Calculated properties

CrP2N5 (Imm2) was studied in r2SCAN+rVV10, where its magnetization M equals 0.0 Bohr magnetons per atom.
Within PBEsol+DMFT at 600 K with a fixed double counting, intermetallic Na2CoSn5 (C2) (double counting: fixed, bands: pbesol, kelvin: 600) is found to have a smaller of the magnetic-ion shares of the valence and conduction band edge states in DMFT, taken as 0 when no gap exists or a wide band sets it of 0.00 %.
Hf3Se2S (P4/mmm) was studied in r2SCAN meta-GGA, where its maximum local magnetic moment equals 0.15 μB, its Js equals 0.09 T, its unsigned degree of spin polarisation at EF equals 33 % and its lowest energy among non-FM spin configurations, referenced to FM equals 8 meV per magnetic atom.
intermetallic ZrTaCo2 (P21/m) was studied in DFT (PBEsol), where its formation energy equals -0.3 eV atom⁻¹.
intermetallic La3Co14Ir (P-62m) was studied in r2SCAN with spin-orbit coupling in second variation, where its μ_orb of the most magnetic atom (r2SCAN) equals 0.087 μB.
Within r2SCAN meta-GGA, FeCoGe2 (R3m) is found to have a formation energy of 0.0 eV atom⁻¹.
the zinc palladium scandium fluoride ZnPdScF7 (P1) was studied in r2SCAN meta-GGA, where its mean atomic volume equals 13 Å³ per atom.
ordered Rb0.5Li0.5FeO2 (I4/mmm) was studied in r2SCAN+U, where its density ρ equals 3.77 g/cm³ and its formation energy ΔEcp relative to the most competing phases equals 318 meV atom⁻¹.
the barium copper telluride Ba2CuTe3 (Cmcm) was studied in r2SCAN meta-GGA, where its mean atomic volume equals 37 Å³ per atom.
Co3SnSi (Amm2) was studied in r2SCAN meta-GGA (remark: the magnetic order is undecided), where its maximum local magnetic moment equals 2.04 μB, its Js equals 0.68 T, its unsigned degree of spin polarisation at EF equals 18 % and its lowest energy among non-FM spin configurations, referenced to FM equals 1 meV per magnetic atom.
Within r2SCAN+rVV10, a (-111)-oriented surface of CdI2Cl3 (P-1) is found to have a specific surface energy of 0.2 J/m^2.
A (10-11)-oriented surface of lithium holmium germanide LiHoGe (P-62m) was studied in r2SCAN meta-GGA, where its specific surface energy equals 1.3 J/m^2.
Within r2SCAN meta-GGA, the lanthanum titanium gold oxide La2TiAu4O2 (Cmce) is found to have a mean atomic volume of 20 Å³ per atom.
the cobalt boride Co3B2 (Cmc21) was studied in r2SCAN meta-GGA (remark: the magnetic order is undecided), where its magnetization M equals 0.5 Bohr magnetons per atom.
Within r2SCAN+rVV10, the platinum carbide PtC (P3) is found to have a formation energy of 0.1 eV atom⁻¹.
In experiments on NiO2H (β), the density is 4.62 g/cm³ (powder, X-ray diffraction). Within r2SCAN+U, NiO2H (Cm) is found to have a density ρ of 4.64 g/cm³ and a formation energy ΔEcp relative to the most competing phases of 41 meV atom⁻¹.
Within r2SCAN+U, the barium iron titanium oxide BaFe2TiO6 (Cm) is found to have a density ρ of 5.43 g/cm³ and a formation energy ΔEcp relative to the most competing phases of 30 meV atom⁻¹.
Within r2SCAN meta-GGA, MoCoPt2 (C2/m) is found to have a density ρ of 16.06 g/cm³, a formation energy ΔEcp relative to the most competing phases of 11 meV atom⁻¹, an E_coh of 5.71 eV atom⁻¹ and an electronic DOS g(EF) of 0.68 per eV per atom.
As measured, TeO2 (P43212) has a highest zone-centre phonon of 786 cm⁻¹ (single crystal, 85 K, Raman scattering). Within a learned potential, harmonic, on a structure that the potential relaxed and DFT didn't, TeO2 (P21/c) is found to have a wavenumber of the lowest-lying q = 0 optical phonon computed with an ML potential (negative for an unstable mode) of -216 cm-1, a MLIP highest zone-center phonon frequency without the non-analytical correction of 750 cm-1, a MLIP-predicted frequency of the softest cell-doubling mode (negative for an unstable mode) of -182 cm-1, a largest imaginary phonon frequency from a machine-learning potential (given as negative, 0 if none) of -216 cm-1 and a maximum phonon frequency (machine-learning potential) of 777 cm-1.
YNiO3 (P21/c) was studied in r2SCAN+U, where its K0 equals 191 GPa.
Cd3IrO6 (P21/c) was studied in r2SCAN meta-GGA, where its density ρ equals 8.39 g/cm³, its formation energy ΔEcp relative to the most competing phases equals 21 meV atom⁻¹ and its E_coh equals 3.80 eV atom⁻¹.
intermetallic Cr2Cu5Ga3 (R3m) was studied in r2SCAN meta-GGA, where its maximum local magnetic moment equals 3.22 μB, its Js equals 0.00 T, its unsigned degree of spin polarisation at EF equals 0.00 % and its lowest energy among non-FM spin configurations, referenced to FM equals -465 meV per magnetic atom.
the scandium iron silicide ScFeSi (P-62m) (double counting: fixed, kelvin: 600) was studied in PBEsol+DMFT at 600 K with a fixed double counting, where its smaller of the magnetic-ion shares of the valence and conduction band edge states in DMFT, taken as 0 when no gap exists or a wide band sets it equals 0.00 %.
Within r2SCAN meta-GGA, a (101)-oriented surface of Ba2Co3O8 (I-42m) (remark: may be polar) is found to have a specific surface energy of 0.6 J/m^2.
Within r2SCAN meta-GGA, the barium beryllium phosphide BaBe5P4 (I-4m2) is found to have an elastic shear modulus of 64 GPa and a Young's modulus (Y) of 152 GPa.
Within r2SCAN meta-GGA, a (110)-oriented surface of Nowotny–Juza MgLiAs is found to have an ionization potential (IP) of 4.7 eV.
Mo25Ge2Si8 (C2/c) (no spin) was studied in r2SCAN meta-GGA, where its formation energy equals -0.3 eV atom⁻¹.
the vanadium manganese carbide V3Mn2C4 (P-3m1) was studied in r2SCAN meta-GGA, where its maximum local magnetic moment equals 2.18 μB, its Js equals 0.60 T, its unsigned degree of spin polarisation at EF equals 25 % and its lowest energy among non-FM spin configurations, referenced to FM equals 40 meV per magnetic atom.
Within r2SCAN meta-GGA, Ti8Si (Pca21) is found to have a maximum local magnetic moment of 0.48 μB, a Js of 0.00 T, an unsigned degree of spin polarisation at EF of 0.00 % and a lowest energy among non-FM spin configurations, referenced to FM of -5 meV per magnetic atom.
the thallium vanadium fluoride TlVF3 (P63mc) was studied in r2SCAN meta-GGA, where its maximum local magnetic moment equals 2.16 μB, its Js equals 0.00 T and its lowest energy among non-FM spin configurations, referenced to FM equals -117 meV per magnetic atom.
Within r2SCAN+U, the barium copper iron fluoride BaCuFeF6 (P21/c) (remark: the magnetic order is undecided) is found to have a maximum local magnetic moment of 3.55 μB, a Js of 0.00 T and a lowest energy among non-FM spin configurations, referenced to FM of 0.0 meV per magnetic atom.
Within r2SCAN meta-GGA, Mn4N3 (P4/mmm) is found to have a formation energy of -0.6 eV atom⁻¹.